{"formula": "HfPt₂TiW₂", "sg": "Imm2", "xc": "HSE06 hybrid DFT", "volume [Å³ per atom]": 17.1}
{"formula": "SiSe2", "sg": "Cc", "xc": "DFT (PBEsol)", "volume [Å³ per atom]": 26.9, "measured": "SiSe2 (Ibam): volume 28.25 Å³/atom (diffraction)"}